DFT results

Formula	Symmetry	System	Method	Mean atomic volume [Å3/atom]	experiment
Na2Ga2TeSe3	C2	-	r2SCAN	28.1	-
K<sub>3</sub>NaS<sub>2</sub>	P-4m2	-	PBEsol	30.7	-
Ge<sub>4</sub>S<sub>3</sub>Se	I4/mmm	-	PET-MAD-S 1.6 (machine-learned potential)	20.6	-
Sc2GaP	Cmcm	-1% biaxial strain in the (001) plane	r2SCAN	19.2	-
BaPtGa<sub>3</sub>	I4mm	-	HSE12s	22.0	-
Pb4SnTe5	Immm	-	LDA	31.7	-
ZnTe	P63mc	at 4 GPa	Stillinger-Weber (force field)	26.6	ZnTe (F-43m) at ambient pressure: volume 28.22 Å³/atom (diffraction)
In<sub>2</sub>B<sub>3</sub>As<sub>2</sub>Sb<sub>3</sub>	Imm2	-	HSE06	21.8	-